{"formula": "rhombohedral C3H12GaN", "sg": "R3m", "case": "under 4 GPa", "xc": "HSE06+D3", "lattice parameter a [Å]": 8.502, "lattice parameter c [Å]": 6.116, "volumetric mass density [g/cm^3]": 1.716, "average distance from each atom to its closest neighbor [Å]": 1.218, "minimum first-shell distance around H [Å]": 1.088, "first-shell H bond distance (max.) [Å]": 1.546, "measured": "C3H12GaN (R3m) at ambient pressure: a = 9.297, c = 6.665 Å (150 K, diffraction)"}
{"formula": "orthorhombic Bi3NbO7", "sg": "C2221", "xc": "r2SCAN meta-GGA", "lattice parameter a [Å]": 7.885, "b-axis lattice constant [Å]": 10.91, "lattice parameter c [Å]": 7.614, "volumetric mass density [g/cm^3]": 8.432, "average distance from each atom to its closest neighbor [Å]": 2.128, "minimum first-shell distance around O [Å]": 1.908}
{"formula": "monoclinic S (elemental sulfur)", "sg": "P21/c", "case": "uniaxially strained by -3.6% along [001]", "xc": "HSE06+D3", "lattice parameter a [Å]": 10.77, "b-axis lattice constant [Å]": 7.481, "lattice parameter c [Å]": 15.68, "volumetric mass density [g/cm^3]": 1.941, "average distance from each atom to its closest neighbor [Å]": 2.034, "minimum first-shell distance around S [Å]": 2.031, "measured": "unstrained S (α, orthorhombic, Fddd): density = 2 g/cm³"}
{"formula": "orthorhombic Pd3S", "sg": "Cmcm", "case": "uniaxially strained by -1.5% along [100]", "xc": "r2SCAN meta-GGA", "lattice parameter a [Å]": 7.248, "b-axis lattice constant [Å]": 5.376, "lattice parameter c [Å]": 6.472, "volumetric mass density [g/cm^3]": 9.253, "average distance from each atom to its closest neighbor [Å]": 2.325, "minimum first-shell distance around S [Å]": 2.307, "measured": "unstrained Pd3S (Ama2): density = 9.57 g/cm³ (single crystal, calculated from measured cell, X-ray)"}